At the PBE level, TiRh (space group P4/mmm) (-1% biaxial strain in the (110) plane) shows a lattice strain perpendicular to the (110) planes of 1.284 %.
At the GFN1-xTB (tight binding) level, GeSi₄C₅ (space group R3m) (fixed SnSi₄C₅ cell) shows a directional harmonic mean hole mass ⟨1/m_h*⟩⁻¹ of 0.918 m0.
At the PBE0@PBE level, RbBiO2 (space group R-3m) shows a calculated band gap E_g of 2.45 eV.
According to LAK, Ga₅AlSb₆ (gallium aluminum antimonide) (space group P3m1) has a volume per atom of 30.8 Å³/atom.
According to r2SCAN, GaYN₂ (gallium yttrium nitride) (space group P4/mmm) has a calculated band gap E_g of 0.00 eV.
According to PET-OMAD-S (machine-learned potential), Al₃In₂P₃As₂ (space group R3m) ((0001) plane strained biaxially by +2.4%, remaining dimensions unchanged) has an E(ε) − E(0) of 13.37 meV per atom and an average in-plane normal stress (+ tensile, − compressive) of 3.635 GPa.
According to PBE, a 2D sheet of vanadium ditelluride (uniaxial strain of +0.75% in the sheet plane, transverse to the shortest primitive vector) has a net magnetic moment μ of 0.31 μB per atom.
In experiments on unstrained RbAgF3 (tetragonal distorted perovskite, I4/mcm), the highest zone-centre phonon is 477 cm⁻¹ (powder, 300 K, Raman). According to SevenNet-0 (machine-learned potential), RbAgF₃ (rubidium silver fluoride) (space group Pm3̄m) (+1% [111] uniaxial strain, lateral dimensions fixed) (remark: without LO-TO splitting) has a maximum zone-center phonon frequency (no LO-TO splitting) of 320 1/cm.
At the PBEsol level, LuRe₆Sn₆ intermetallic (space group P6/mmm) (biaxially strained by +1.2% in the (0001) plane) (remark: doubtful) shows an E(ε) − E(0) of 6.138 meV per atom.
At the GLLB-SC level, InGa₂N₃ (indium gallium nitride) (space group P3m1) (biaxially strained by +1% in the (0001) plane) shows a directional harmonic mean hole mass ⟨1/m_h*⟩⁻¹ of 0.551 m0.
At the RPBE level, LiPbN (lithium lead nitride) (space group P4₂/mmc) (at a pressure of 1.5 GPa) shows a calculated band gap E_g of 0.00 eV.
At the PET-OMAD-S+D3(BJ) (machine-learned potential) level, GeSi₂N₄ (space group P2₁/m) (biaxially strained by +1.6% in the (001) plane) shows a volume per atom of 11.2 Å³/atom.
In experiments on unstrained KNiF3 (perovskite, Pm-3m), the ordered moment is 2.2 μB (for Ni). According to r2SCAN, perovskite potassium nickel trifluoride (biaxially strained by -3% in the (001) plane) has a maximum zone-centre phonon frequency ω_max of the modelled cell of 591.3 1/cm, a largest single-site spin moment (m_max) of 1.658 Bohr magnetons, an E(ε) − E(0) of 15.46 meV per atom and an average in-plane normal stress (+ tensile, − compressive) of -6.919 GPa.
According to rev-vdW-DF2, MoWSe₃Te (space group P3m1) (under uniaxial strain of -1.5% in the [112̄0] direction) has a directional harmonic mean hole mass ⟨1/m_h*⟩⁻¹ of 1.254 m0, an E(ε) − E(0) of 2.684 meV per atom and a uniaxial normal stress (compression negative) of -2.597 GPa.
At the TPSS level, HfNbTi₂O₈ (hafnium niobium titanium oxide) (space group Pmmm) (at a pressure of 16 GPa) shows an average DOS within approximately ±0.4 eV of the Fermi level of 0.356 states/eV per atom.
According to PBE+U, GdIr₄Cu₂Zn₆ intermetallic (space group Immm) has a largest single-site spin moment (m_max) of 6.910 Bohr magnetons.
At the r2SCAN level, orthorhombic LaScO3 (space group Pnma) shows a lowest optical phonon frequency at Γ (imaginary shown as negative) of 91.58 1/cm.
Experiment gives unstrained CaH2O2 (P-3m1) a refractive index of 1.574 (at 589 nm). Experiment gives unstrained CaH2O2 (portlandite, P-3m1) a size of the birefringence of 0.029 (optically negative). At the LDA level, CaH2O2 (space group P-3m1) (+4.5% biaxial strain in the (0001) plane, other dimensions held) shows a mean clamped-ion dielectric constant of 2.728, a n_avg (long-wavelength limit, mean over directions) of 1.652 and a birefringence Δn (n_e − n_o) of -0.095.
At the vdW-DF level, Co2Ni2GeSi3 (space group Pm) shows a volume per atom of 13.1 Å³/atom.
When unstrained CuO (C2/c) is measured, the volume is 9.85 Å³/atom (diffraction). At the r²SCAN+rVV10 level, copper(II) oxide (space group Cmce) (biaxially strained by +2.4% in the (001) plane) shows a volume per atom of 10.3 Å³/atom.
According to PBEsol, TiSiC₂ (space group P6₃mc) (biaxially strained by -1.5% in the (0001) plane) has a lowest optical phonon frequency at Γ (imaginary shown as negative) of 57.62 1/cm.
At the MACE-MPA-0 (machine-learned potential) level, LiOsCa₂O₆ (lithium osmium calcium oxide) (space group Fm3̄m) shows a volume per atom of 11.6 Å³/atom.
At the MACE-MPA-0 (machine-learned potential) level, MgCdZn2Te4 (space group P-4m2) shows a volume per atom of 32.7 Å³/atom.
At the PBEsol level, TiFe intermetallic (space group Pm3̄m) shows a bulk modulus K of 211 GPa.